Calculations on Ba2SH2 (P-3m1) (8 GPa) with r2SCAN yield a static dielectric constant ε0 of 8.8.
With MACE-MPA-0 (machine-learned potential), we obtain for Ba3Sc2Cu2O5S2 (I4/mmm) (uniaxial strain ∥ [001]: -2.25%) a cell volume per atom of 16.8 Å³/atom.
Calculations on InAl3AsSb3 (Cm) (under biaxial strain of +3% in the (001) plane) with PBEsol (remark: without LO-TO splitting) yield a highest Γ-point phonon frequency of 321 cm^-1.
Calculations on Hf2Pd (I4/mcm) with MACE-MPA-0 (machine-learned potential) yield a cell volume per atom of 19.7 Å³/atom. When Hf2Pd (I4/mmm) is measured, the volume is 19.48 Å³/atom (diffraction).
With PBEsol, we obtain for Ti3Nb3W2Al4 (I4/mmm) an E_f of -0.22 eV atom⁻¹.
Calculations on ordered Ba0.5Sr0.5Te (R3m) with SCAN yield a cell volume per atom of 40.8 Å³/atom.
Calculations on TaTiPd4Zn2 (Cmmm) with PET-OMat-S (machine-learned potential) yield a G_Hill of 60.17 GPa, an E_VRH of 162.5 GPa, a maximum phonon frequency at Γ (simulation cell) of 234.9 cm^-1, a ΔE_mix vs. I4/mmm TiPd2Zn and I4/mmm TaPd2Zn of -5.292 meV atom⁻¹, a Hill-averaged Poisson ratio of 0.350 and a vL (polycrystal) of 4.924 km/s.
Calculations on Ba2Sr2InGa3Al4 (I4mm) (strained +3% in shear between [110] and [001]) with MACE-MPA-0 (machine-learned potential) (remark: without LO-TO splitting) yield a highest Γ-point phonon frequency of 225 cm^-1.
Calculations on ordered Si0.5Ge0.5O2 (Cm) with HSE06 yield a cell volume per atom of 16.8 Å³/atom.
With HSE06, we obtain for TaNb2Si2 (P4/mbm) an E_f of -0.77 eV atom⁻¹.
With PET-MAD-S 1.6 (machine-learned potential), we obtain for WSi (P4/nmm) (remark: without LO-TO splitting) a highest Γ-point phonon frequency of 366 cm^-1.
Calculations on ZnCdSe2 (P4/mmm) with HSE06 yield a computed band-gap energy of 0.00 eV. When ZnCdSe2 (alloy, F-43m) is measured, the band gap is 2.1 eV (experimental value quoted from Adachi's 2009 compilation).
With PET-OMAD-S (machine-learned potential), we obtain for CdZn3Se3Te (R3m) a lowest zone-center optical phonon frequency (negative if imaginary) of 29.86 cm^-1.
Calculations on BaHfV2O8 (P-3m1) (under biaxial strain of +2% in the (10-10) plane, other dimensions fixed) with HSE06 yield a computed direct band gap of 4.524 eV.
With DD-r2SCANH, we obtain for K2CdSiTe4 (I-42m) (strained +3.6% in shear between [110] and [001]) a computed direct band gap of 2.339 eV.
Calculations on SnSeTe (P-3m1) (under biaxial strain of +3% in the (0001) plane, other dimensions fixed) with rVV10 (remark: doubtful) yield a DOS near EF (about ±0.2 eV) of 0.747 states/eV per atom.
Calculations on Sc4Pd4Ag3Au (Imm2) with r2SCAN yield a density of 8.840 g/cm3, an average nearest-neighbor distance of 2.795 Å, a lattice parameter a of 4.876 Å, a unit-cell edge length b of 9.759 Å, a c-axis length of 8.890 Å and a mean separation ⟨d⟩ between silver and its 10 closest neighbors of 2.893 Å.
Calculations on Na2H6PtO6 (P-3) with MACE-MPA-0+D3(BJ) (machine-learned potential) yield a maximum phonon frequency at Γ (simulation cell) of 3258 cm^-1.
Calculations on Ca3AuN (Pm-3m) (+1.2% uniaxial strain along [001]) with HSE06 yield a cell volume per atom of 22.7 Å³/atom. In experiments on unstrained Ca3AuN (Pm-3m), the volume is 22.42 Å³/atom (diffraction).
With OFR2, we obtain for A15 Zr3Au (remark: doubtful: it includes the strain energy of another functional's geometry) an E_f of -0.37 eV atom⁻¹.
Calculations on InGaAl4P2As4 (Cm) with PBEsol yield a cell volume per atom of 22.7 Å³/atom.
Calculations on Zn3CdAl4As4O4 (P1) with HSE06 yield a computed band-gap energy of 1.33 eV.
Calculations on LaGaSe2 (P2_1) (under biaxial strain of +1% in the (001) plane) with B1WC yield a computed band-gap energy of 1.30 eV.
With MS2, we obtain for Tl3In5S4 (P3m1) (remark: doubtful: it includes the strain energy of another functional's geometry) an E_f of -0.26 eV atom⁻¹.
Calculations on Ti2InSi (P4/mmm) with LAK (remark: doubtful) yield a ⟨vF⟩ of 3.630 10⁵ m/s.
Calculations on Mg2C3 (C2/m) (+3.6% uniaxial strain along [001]) with PBEsol yield a lowest zone-center optical phonon frequency (negative if imaginary) of 228.0 cm^-1.
With r2SCAN+D3(BJ)-ATM+SOC, we obtain for OCl2 (I41/amd) a computed direct band gap of 1.420 eV.
With HSE06, we obtain for HfTiWSi6 (P2) (remark: doubtful: it includes the strain energy of another functional's geometry) an E_f of -0.47 eV atom⁻¹.
Calculations on hexagonal InFeO3 (P6_3/mmc) (6 GPa) with HSE06 (remark: not the ground state) yield a cell volume per atom of 11.5 Å³/atom. When InFeO3 (P63/mmc) at ambient pressure is measured, the volume is 11.67 Å³/atom (296 K, diffraction).
With r2SCAN, we obtain for MgLaSc2Pt2 (C2/m) a cell volume per atom of 22.0 Å³/atom.
With vdW-DF-cx, we obtain for Na3AgI3Br (Pm-3m) a computed direct band gap of 1.978 eV.
With PBEsol, we obtain for RaNaSF (P4/nmm) a bulk modulus B of 41 GPa.